DFT results

tetragonal hafnium copper arsenide Hf2CuAs4 [P-4m2] by PBEsol (remark: without LO-TO splitting) -> highest zone-center phonon frequency 241 cm-1
monoclinic lead cadmium selenide Pb3CdSe4 [C2/m], -2.25% biaxial strain in the (010) plane by PBEsol (remark: without LO-TO splitting) -> highest zone-center phonon frequency 158 cm-1
orthorhombic Mg-Co-In compound Mg2Co3In [Cmmm], on the lattice of Mg2Rh3In by PET-OMat-S (machine-learned potential) (remark: without LO-TO splitting) -> highest zone-center phonon frequency 266 cm-1
BaMgAl [I4/mmm] by HSE06 (remark: without LO-TO splitting) -> highest zone-center phonon frequency 285 cm-1
tetragonal Ta-Co compound Ta2Co [I4/mcm] by PBEsol (remark: without LO-TO splitting) -> highest zone-center phonon frequency 333 cm-1
trigonal AlAs2Ga3Sb2 [P3m1], -3% biaxial strain in the (11-20) plane, other dimensions held by r2SCAN (remark: without LO-TO splitting) -> highest zone-center phonon frequency 379 cm-1
TlPO4 [I-4] by HSE06 (remark: doubtful: it relaxed to a cell whose proportions differ from the given one's by over 8%; without LO-TO splitting) -> highest zone-center phonon frequency 1019 cm-1
monoclinic Ge5SSeTe3 [Cm], -1% biaxial strain in the (001) plane by r2SCAN (remark: without LO-TO splitting) -> highest zone-center phonon frequency 249 cm-1
hexagonal CrSi2, -1% biaxial strain in the (0001) plane by PBEsol (remark: without LO-TO splitting) -> highest zone-center phonon frequency 491 cm-1; vs experimental value: unstrained CrSi2 (P6422): highest zone-centre phonon 456 cm⁻¹ (single crystal, 295 K, circularly polarised Raman)
Ge6S2Se3Te [C2/m] by PBEsol (remark: without LO-TO splitting) -> highest zone-center phonon frequency 214 cm-1
monoclinic GeNa2PbSe4 [Cm] by HSE06 (remark: without LO-TO splitting) -> highest zone-center phonon frequency 279 cm-1
orthorhombic barium cobalt oxide Ba2CoO3 [Immm] by r2SCAN (remark: without LO-TO splitting) -> highest zone-center phonon frequency 481 cm-1